In experiments on H3 In1 O3 (cubic, Im-3), the formation enthalpy is -916 kJ/mol, or -1.36 eV/atom. Calculations on H3 In1 O3 [R-3] with optB88-vdW yield a formation energy of -1.3 eV per atom.
Calculations on Br9 Cs3 Sb2 [P-3m1] with r²SCANh yield a formation energy of -1.4 eV per atom.
With revPBE+D3, we obtain for Cr1 K2 O4 [Pnma] (remark: without LO-TO splitting) a highest-frequency Γ mode without LO–TO splitting of 938 cm⁻¹.
Experimentally, Mn2SiO4 (Pnma) has an ordered moment of 4.33 μB (tephroite, single crystal, for Mn, 20 K, M2 site, antiferromagnetic component, in applied magnetic field, polarized neutron diffraction). With HSE, we obtain for Mn2SiO4 [Pnma] a local spin moment on Mn of 4.26 μB.
With LAK, we obtain for As2 Ge1 Mn1 [I-42d] a lattice parameter along the a axis of 5.928 Å and a c of 11.333 Å.
In experiments on RhPb (P6/mmm), the volume is 20.61 Å³/atom (diffraction). With vdW-DF-cx, we obtain for CoSn-type RhPb a cell volume per atom of 21 Å^3/atom.
Measurements on RbCoF3 (Pm-3m) find a refractive index of 1.504 (powder, at 589 nm, grain immersion). With PBEsol+U, we obtain for cubic perovskite RbCoF3 (lattice parameters and atomic positions from r2SCAN+D3) (remark: on the structure from r²SCAN+D3, of the electrons alone, at long wavelengths) an optical refractive index of 1.64 and a double refraction of 0.000.
Experiment gives ZnMn2O4 (I41/amd) a formation enthalpy of -1337 kJ/mol, or -1.9796 eV/atom (hetaerolite, 298.15 K). With RPBE, we obtain for hetaerolite (ZnMn2O4) a formation energy of -1.5 eV per atom.